Compound; Symmetry; Case; Theory; Remark; Calculated bandgap energy [eV]; observed
Sr2HfPbO6; #83; -; r2SCANh; -; 2.73; -
LiO4Cl; #63; -; PBE0@PBE; -; 8.93; -
Li2GaInO4; #12; -; DFT (r2SCAN); -; 3.58; -
4H-GeC; #186; initially P63mc, polymorph 2; LDA (VWN); -; 2.08; -
Cd2SeS; #115; uniaxial strain ∥ [100]: -1%; PBE0@PBE; -; 2.32; -
MgCu2; Fd-3m; at 20 GPa; RPBE; -; 0.00; MgCu2 (Fd-3m) at ambient pressure: band gap = 0 eV (a metal, no gap)
antifluorite Li2Te; Fm-3m; -; HSE06@PBE; -; 3.11; -
NbTiCN; #160; -; DFT-PBEsol; -; 0.00; -
In2GaP3; #44; -; GW (G0W0 from PBE); -; 1.56; -
ScFeGe; #189; +1% (10-10) biaxial strain; DFT-PBE; -; 0.00; -
CdAl2SnO6; #164; -1.5% (0001) biaxial strain; revTPSS; -; 0.00; -
HfZrO4; C2/m; -; DFT (r2SCAN); -; 4.00; -
trigonal Se; -; uniaxial strain ∥ [11-20]: +1.6%; PBE+D3(BJ); -; 0.46; unstrained Se (hexagonal, P3121): band gap = 1.74 eV (300 K)
CP2; #205; -; revTPSS; -; 0.00; -
rhombohedral KNbO3; #160; -; DFT (r2SCAN); -; 2.59; -
Mg4SnSiO8; #216; +3% (001) biaxial strain; DFT (LDA); -; 2.60; -
Ba2LaTaO6; C2/m; -; hybrid DFT (HSE06); -; 5.01; -
CaSe; #225; in the CaS lattice; DFT (r2SCAN); -; 2.22; unstrained CaSe (NaCl type, Fm-3m): band gap = 3.85 eV (single crystal, 2 K, indirect, X conduction band to Γ valence band)
Ag5FBr4; I4/mmm; -; AM05; doubtful: so small a gap may close between the k-points; 0.04; -
Ge3SiO8; #148; uniaxial strain ∥ [1-100]: +1.6%; PBE0@PBE; -; 3.89; -
HMnSe2; #63; -; DFT (LDA); -; 0.00; -
HfTiSi4; #38; uniaxial strain ∥ [100]: +1.2%; DFT (LDA); -; 0.00; -
RbO; #189; in the KO lattice; HSE06@PBE; -; 4.20; -
MoRu11; #155; uniaxial strain ∥ [1-100]: +1%; revTPSS; -; 0.00; -